| crystal | symmetry | system | functional | result | measured |
|---|---|---|---|---|---|
| Mo | - | - | r2SCAN meta-GGA | volume 16 Å³ per atom | volume = 15.57 Å³/atom (diffraction) |
| Pd₅TlAs | P4/mmm | +2% uniaxial strain along [100], other dimensions held | PET-OMat-S (machine-learned potential) | energy relative to the unstrained cell 3.605 meV/atom; uniaxial stress, positive in tension 3.295 GPa | - |